Simulation summary

According to MACE-MPA-0 (machine-learned potential), intermetallic Ag2Cu3NiSn2 in No. 160 (remark: without LO-TO splitting) has a highest Γ-point phonon frequency of 181 cm⁻¹.
According to PBE, a free-standing 2D crystal of Sb2 Se1 Te2 (biaxial in-plane strain ε = +1%) (remark: without LO-TO splitting) has a highest Γ-point phonon frequency of 173 cm⁻¹.
According to PBEsol, Cs2AgInCl6 double perovskite in Fm-3m (-2% uniaxial strain along [111]) (remark: without LO-TO splitting) has a highest Γ-point phonon frequency of 279 cm⁻¹. In the lab, unstrained Cs2AgInCl6 (Fm-3m) shows a highest zone-centre phonon of 298 cm⁻¹ (powder, Raman spectroscopy).
At the MACE-MPA-0 (machine-learned potential) level, Pb2ZrSnO6 in P4mm (remark: without LO-TO splitting) shows a highest Γ-point phonon frequency of 695 cm⁻¹.
According to MACE-MPA-0 (machine-learned potential), Co6 Ge3 Si3 Ti1 in No. 156 (remark: without LO-TO splitting) has a highest Γ-point phonon frequency of 415 cm⁻¹.
At the GFN1-xTB (tight binding) level, Al1 B3 N3 P1 in No. 44 (remark: without LO-TO splitting) shows a highest Γ-point phonon frequency of 1148 cm⁻¹.
According to PBE, B2 N1 P1 in No. 115 (remark: without LO-TO splitting) has a highest Γ-point phonon frequency of 895 cm⁻¹.
According to MACE-MPA-0 (machine-learned potential), Pb6CdSe7 (lead cadmium selenide) in No. 166 (remark: without LO-TO splitting) has a highest Γ-point phonon frequency of 175 cm⁻¹.
At the MACE-MPA-0 (machine-learned potential) level, Ga3PAs2 in P3m1 (remark: without LO-TO splitting) shows a highest Γ-point phonon frequency of 343 cm⁻¹.
At the MACE-MPA-0 (machine-learned potential) level, intermetallic Ta2NbCo9 in No. 160 (remark: without LO-TO splitting) shows a highest Γ-point phonon frequency of 267 cm⁻¹.
At the PBE level, TiN (titanium nitride) in No. 225 (constrained to the ZrN lattice) (remark: without LO-TO splitting) shows a highest Γ-point phonon frequency of 254 cm⁻¹.
At the r2SCAN level, NiAs-type NbS in P63/mmc (+1% biaxial strain in the (0001) plane) (remark: without LO-TO splitting) shows a highest Γ-point phonon frequency of 374 cm⁻¹.
According to PBE, S1 Si1 Zr1 in No. 129 (biaxial ε∥ = +1%, (001) plane) (remark: without LO-TO splitting) has a highest Γ-point phonon frequency of 332 cm⁻¹. When unstrained S1 Si1 Zr1 (tetragonal PbFCl-type, P4/nmm) is measured, the highest zone-centre phonon is 347 cm⁻¹ (single crystal, 300 K, Raman spectroscopy).
At the PBEsol level, ScGa2AlN4 (scandium gallium aluminum nitride) in No. 111 (pressurized to 4 GPa) (remark: without LO-TO splitting) shows a highest Γ-point phonon frequency of 708 cm⁻¹.
According to PBEsol, EuH2 (europium hydride) in No. 225 (remark: without LO-TO splitting) has a highest Γ-point phonon frequency of 962 cm⁻¹.
At the PET-MAD-S 1.6 (machine-learned potential) level, Al2 N1 P1 in No. 160 (under uniaxial strain of +2% in the [1-100] direction) (remark: without LO-TO splitting) shows a highest Γ-point phonon frequency of 674 cm⁻¹.
At the MACE-MPA-0 (machine-learned potential) level, AlIn2GaO6 (aluminum indium gallium oxide) in No. 146 (remark: without LO-TO splitting) shows a highest Γ-point phonon frequency of 629 cm⁻¹.
At the CHGNet 0.3.0+D3(BJ) (machine-learned potential) level, Sb2 Te3 in No. 166 (pressurized to 1.5 GPa) (remark: without LO-TO splitting) shows a highest Γ-point phonon frequency of 131 cm⁻¹. Experiment gives Sb2 Te3 (rhombohedral, R-3m) at ambient pressure a highest zone-centre phonon of 165 cm⁻¹ (Raman spectroscopy).
According to GFN1-xTB (tight binding), cooperite (PtS) (ε_biax = +3% in the (100) plane, all other strains zero) (remark: without LO-TO splitting) has a highest Γ-point phonon frequency of 333 cm⁻¹.
According to PBEsol, CsLaCl4 (cesium lanthanum chloride) in No. 166 (pressurized to 3 GPa) (remark: without LO-TO splitting) has a highest Γ-point phonon frequency of 263 cm⁻¹.
At the PBEsol level, Mo6PtAl in Pm-3 (remark: without LO-TO splitting) shows a highest Γ-point phonon frequency of 337 cm⁻¹.
At the PET-MAD-S 1.6 (machine-learned potential) level, rutile GeO2 in P42/mnm (remark: without LO-TO splitting) shows a highest Γ-point phonon frequency of 842 cm⁻¹. Experiment gives GeO2 (P42/mnm) a highest zone-centre phonon of 873 cm⁻¹ (rutile-type, 300 K, micro-Raman spectroscopy).
At the r2SCAN+D3(BJ) level, γ-InSe in No. 160 (remark: without LO-TO splitting) shows a highest Γ-point phonon frequency of 228 cm⁻¹. In the lab, it shows a highest zone-centre phonon of 227 cm⁻¹ (gamma (layered), Raman).
At the SevenNet-0 (machine-learned potential) level, C1 O4 Si1 in No. 173 (remark: without LO-TO splitting) shows a highest Γ-point phonon frequency of 1272 cm⁻¹.